First-principles data

compound & symmetry & system & method & remark & result & lab value \\
\hline
MnBa$_2$S$_3$ & Pnma, no. 62 & - & r2SCAN+rVV10 & - & volume per atom 26.9 Å³ per atom & volume = 27.35 Å³/atom (25 K, diffraction) \\
GaMg$_2$CuSe$_4$ & I$\bar{4}$2m, no. 121 & at 300 K & r2SCAN meta-GGA & - & median mean free path of heat-carrying phonons 92 nm; median heat-carrier speed 2.1 km/s; κ-weighted median phonon relaxation time 40 ps & - \\
Mn$_4$NiO$_8$ & C2/m, no. 12 & at 300 K & r2SCAN+U & - & third-order force as a percentage of the second-order force for classical thermal displacements 14; % of heat-carrying phonon scattering from 4ph processes 6; percentage contribution of tunneling to thermal conductivity 3 & - \\
Ba4BiPO & I4mm & - & r2SCAN+rVV10 and r2SCAN & - & mean LO phonon frequency ω$_{LO}$ 20 meV & - \\
ZrOSe & P2$_1$3, no. 198 & at 300 K & r2SCAN meta-GGA & - & κ$_{ph}$ 8.1 W m-1 K-1; k$_L$ (no isotope scattering) 8.4 W m-1 K-1; lattice thermal conductivity at a grain size of 100 nm 5.0 W m-1 K-1; phononic thermal diffusivity 3.8 mm²/s; C$_V$ 2.15 MJ/(m³ K); anharmonic linewidth/frequency (heat-capacity-weighted, %) 0.65 & - \\
BaAu2 & P6/mmm & - & r2SCAN with spin–orbit coupling & The undoped crystal's own electrons and holes change the coefficient by 10 μV/K or more up to 10²¹ per cm³ at 300 K, up to 10²¹ at 600 K and up to 10²¹ at 900 K, and the second set's often at heavier doping and lower temperature too. Those values, of which some even have their sign reversed, hang on the overlap, and on giving electrons and holes the same relaxation time. r2SCAN can close a real gap. HSE06 gives these bands no gap & undoped conductivity σ divided by scattering time τ at 300 K 350 ×10¹⁸ per Ω m s; undoped conductivity σ divided by scattering time τ at 600 K 340 ×10¹⁸ per Ω m s; undoped conductivity σ divided by scattering time τ at 900 K 340 ×10¹⁸ per Ω m s & - \\
rock-salt calcium telluride & Fm$\bar{3}$m, no. 225 & holes in the valence band & HSE06 with spin–orbit coupling & - & S at carrier concentration 1e+18 cm⁻³ and T = 900 K 589 μV K⁻¹; S at carrier concentration 1e+19 cm⁻³ and T = 900 K 392 μV K⁻¹; S at carrier concentration 1e+20 cm⁻³ and T = 900 K 204 μV K⁻¹; S at carrier concentration 1e+21 cm⁻³ and T = 900 K 69 μV K⁻¹ & - \\
Ir$_6$Bi$_4$O$_{19}$ & I23, no. 197 & - & r2SCAN meta-GGA & - & magnetic moment per atom 0.06 μ_B/atom & - \\
1T-palladium ditelluride & - & - & r2SCAN meta-GGA & - & phonon energy at 50% accumulation of the 77 K electrical resistivity 9.6 meV & - \\
PZT 50/50 & Cm, no. 8 & holes in the valence band & HSE06 with spin–orbit coupling & - & S at carrier concentration 1e+18 cm⁻³ and T = 900 K 630 μV K⁻¹; S at carrier concentration 1e+19 cm⁻³ and T = 900 K 433 μV K⁻¹; S at carrier concentration 1e+20 cm⁻³ and T = 900 K 252 μV K⁻¹; S at carrier concentration 1e+21 cm⁻³ and T = 900 K 129 μV K⁻¹ & - \\
Ca2VO4 & I-42d & - & r2SCAN+U & - & root mean square atomic displacement (Ca, ∥ c, 298 K) 0.087 Å; 298 K rms displacement ⟨u_⊥c²⟩^(1/2) of calcium atoms 0.092 Å; root mean square atomic displacement (V, ∥ c, 298 K) 0.097 Å; 298 K rms displacement ⟨u_⊥c²⟩^(1/2) of vanadium atoms 0.080 Å; root mean square atomic displacement (O, ∥ c, 298 K) 0.102 Å; 298 K rms displacement ⟨u_⊥c²⟩^(1/2) of oxygen atoms 0.096 Å & - \\
CoBiSeO$_6$ & P$\bar{3}$1c, no. 163 & at 600 K & r2SCAN+U & - & median mean free path of heat-carrying phonons 4.3 nm; median heat-carrier speed 2.4 km/s; κ-weighted median phonon relaxation time 3.0 ps & - \\
CuGeS3 & P21/m & at 600 K & r2SCAN+rVV10 & - & median mean free path of heat-carrying phonons 10 nm; median heat-carrier speed 2.5 km/s; κ-weighted median phonon relaxation time 3.8 ps & - \\
SrMg3SiN4 & I41/a & - & r2SCAN meta-GGA & - & conduction-band Fröhlich electron–phonon coupling constant 1.60; binding energy of the electron polaron 83 meV; polaronic electron mass 0.45 m₀; Fröhlich α (holes) 4.57; polaron binding energy for holes 251 meV; hole polaron effective mass 9.1 m₀ & - \\
Al$_4$ZnAs$_4$Se & R3m, no. 160 & at 600 K & r2SCAN meta-GGA & - & median mean free path of heat-carrying phonons 50 nm; median heat-carrier speed 2.7 km/s; κ-weighted median phonon relaxation time 18 ps & - \\
Fe$_2$K$_4$O$_5$ & P2$_1$/c, no. 14 & - & r2SCAN+U & - & enthalpy of formation -1.72 eV atom⁻¹ & - \\
YAl3N4 & Cm & - & r2SCAN meta-GGA & - & maximum Pockels coefficient r$_{max}$ 2.48 pm/V; maximum electro-optic figure of merit n³r 28.1 pm/V; maximum n³r/ε with ε along the applied field 2.66 pm/V & - \\
LiVO$_5$Te & P2$_1$2$_1$2$_1$, no. 19 & at 300 K & r2SCAN meta-GGA & - & a-axis κ$_{ph}$ within one 100 nm crystallite 1.4 W m-1 K-1; intragrain lattice thermal conductivity along b for a grain size of 100 nm 1.2 W m-1 K-1; κ$_L$ along c in a single 100 nm grain 1.2 W m-1 K-1 & - \\
Mg2AsN3 & Cmc21 & at 600 K & r2SCAN meta-GGA & - & median mean free path of heat-carrying phonons 50 nm; median heat-carrier speed 4.3 km/s; κ-weighted median phonon relaxation time 10 ps & - \\
Au$_2$PdNiO$_4$ & C2/m, no. 12 & - & r2SCAN+U & - & enthalpy of formation -0.66 eV atom⁻¹ & - \\
Fe4Al3Si & P4/mmm & - & r2SCAN meta-GGA & - & Fe RMS displacement per axis at 298 K 0.068 Å; Al RMS displacement per axis at 298 K 0.069 Å; Si RMS displacement per axis at 298 K 0.062 Å & - \\
Bi2O2Se & C2/c & - & r2SCAN+rVV10 and r2SCAN & - & wavenumber ν̃ of the most intense IR line 205 cm^-1; infrared intensity I$_{IR}$ of the strongest IR-active phonon 965 km/mol; sum of IR intensities 5880 km/mol; largest ω$_{LO}$ among the polar modes 539 cm^-1 & - \\
Al$_4$BaS$_7$ & Pmn2$_1$, no. 31 & at 600 K & r2SCAN meta-GGA & - & a-axis κ$_{ph}$ within one 100 nm crystallite 0.56 W m-1 K-1; intragrain lattice thermal conductivity along b for a grain size of 100 nm 0.72 W m-1 K-1; κ$_L$ along c in a single 100 nm grain 0.90 W m-1 K-1 & - \\
SrCaMgP2 & Cmc21 & holes & HSE06 with spin–orbit coupling & - & S at carrier concentration 1e+18 cm⁻³ and T = 900 K 623 μV K⁻¹; S at carrier concentration 1e+19 cm⁻³ and T = 900 K 426 μV K⁻¹; S at carrier concentration 1e+20 cm⁻³ and T = 900 K 240 μV K⁻¹; S at carrier concentration 1e+21 cm⁻³ and T = 900 K 111 μV K⁻¹ & - \\